| Compound | Space group | Functional | Compression modulus [GPa] | expt. |
|---|---|---|---|---|
| C15 Cr2Nb | Fd-3m | revTPSS | 249 | bulk modulus 229.4 GPa (experiment quoted from Chu et al. 1995) |
| yttrium gallium garnet (YGG) | - | DFT (r2SCAN) | 176 | bulk modulus 175 GPa (garnet, single crystal, from measured elastic constants, Brillouin scattering) |
| titanium(III) oxide chloride | Pmmn | r2SCAN+D4, Reuss's bound, as under hydrostatic pressure | 25 | bulk modulus 31 GPa (orthorhombic layered oxyhalide, ambient-pressure phase, 300 K, synchrotron x-ray powder diffraction) |
| cubic boron nitride | - | rev-vdW-DF2 | 376 | bulk modulus 369 GPa (cubic) |
| zinc-blende GaP | F-43m | rev-vdW-DF2 | 78 | bulk modulus 87.4 GPa (zincblende, EXAFS) |
| sodium nitrite | Imm2 | PBEsol, Reuss's bound, as under hydrostatic pressure | 24 | bulk modulus 21.9 GPa (single crystal, X-ray diffraction in a diamond anvil cell) |
| defect stannite In2HgTe4 | - | r2SCAN+D4 | 29 | bulk modulus 29.9 GPa (defect stannite, single crystal, ultrasonic pulse superposition) |
| cubic scandium trifluoride | - | DFT (r2SCAN) | 99 | bulk modulus 61 GPa (290 K, neutron powder diffraction) |
| V6O13 | C2/m | PBE, Reuss's bound, as under hydrostatic pressure | 153 | - |
| AgAuTe4 | P2/c | BEEF-vdW | 26 | bulk modulus 41.1 GPa (low-pressure monoclinic P2/c, single crystal, 300 K, high-pressure XRD) |
| chalcopyrite copper indium selenide | - | rVV10 | 54 | bulk modulus 48 GPa (chalcopyrite) |
| β-GaS | P63/mmc | revPBE+D3 | 41 | bulk modulus 37 GPa |
| AlTa2C MAX phase | P6_3/mmc | BEEF-vdW | 197 | bulk modulus 251 GPa (by compression in a diamond-anvil cell) |
| cadmium(II) telluride | - | SCAN | 40 | bulk modulus 42 GPa (zincblende, powder, high-pressure XRD) |
| PbFeO4B | Pnma | PBEsol, Reuss's bound, as under hydrostatic pressure | 53 | - |
| lithium azide | C2/m | vdW-DF3-opt2, Reuss's bound, as under hydrostatic pressure | 36 | bulk modulus 19.1 GPa (equation of state) |